Computed values

Crystal, Symmetry, Case, Method, Calculated band gap [eV], measured
alpha-LiAlO2, R-3m, +2.4% biaxial strain in the (0001) plane, DFT (PBEsol), 5.7, -
NbBiO4, "Pmn21, No. 31", -, HSE06@PBE, 4.8, "NbBiO4 (Pnna): optical gap 3.08 eV (at an unstated temperature, by diffuse reflectance, on a polycrystal)"
SnHf2SiO8, Immm, on the lattice of SnGe2SiO8, DFT (PBEsol), 2.5, -
VNiSbO6, "Cc, No. 9", on the lattice of NiVBiO6, hybrid DFT (HSE06), 2.3, -
Ba2YInSe5, Cmc21, -, HSE06@PBE, 1.9, "band gap 2.31 eV (powder, diffuse reflectance)"
LiZnAuSn, F-43m, -, r2SCAN+rVV10, 0.0, -
ReTeSe, -, freestanding sheet, DFT (PBEsol), 0.0, -
Sr2Na2CS, "P-6, No. 174", -, HSE03, 0.4, -
ZnMgSe2, "P3m1, No. 156", -, GW (G₀W₀@PBE), 2.7, -
tetragonal CaC2, -, -, rSCAN, 1.6, -
Pd2PtRuSi4, "Pm, No. 6", -, DFT (PBE), 0.0, -
1T-HfS2, P-3m1, +2% uniaxial strain along [1-100], HSE06@PBE, 1.8, unstrained HfS2 (P-3m1): band gap 1.96 eV (indirect)
Nb3TaN4, "P-6m2, No. 187", +0.5% biaxial strain in the (10-10) plane, rSCAN, 0.0, -
SiO2, P6222, "+2.4% biaxial strain in the (0001) plane, other dimensions held", PBE0@PBE, 7.9, unstrained SiO2 (phase not stated): band gap 9.0 eV (300 K)
Sn2Cu3Ag3, "R-3m, No. 166", -, DFT (r2SCAN), 0.0, -
NiPd2PtSi4, "Pm, No. 6", -1.5% biaxial strain in the (001) plane, DFT (LDA), 0.0, -
Sc2MgGeO6, "P4/mmm, No. 123", -, DFT (PBE), 1.0, -
MoW3O12, "Amm2, No. 38", +2.4% uniaxial strain along [010], PBE0@PBE, 2.6, -
Ti2SrBaO6, "P4/mmm, No. 123", -, DFT (PBE), 1.8, "Ba0.5Sr0.5TiO3 (alloy, Pm-3m): optical gap 3.05 eV (film, spin-coated at 5500 rpm on Si(100), annealed 850 C, reflectance Tauc plot)"
V3MnLi2O8, "R3m, No. 160", -, DFT (PBE), 0.3, -
SnSi3Ge4, "P-43m, No. 215", "+2% biaxial strain in the (001) plane, other dimensions held", HSE06@PBE, 0.6, -
Ti8C5, "R-3m, No. 166", -, DFT (LDA), 0.0, -
SrC2N2Se2, "C2/c, No. 15", -, DFT (PBEsol), 3.2, -
HfGeSiN4, "Cm, No. 8", -, HSE06@PBE, 2.6, -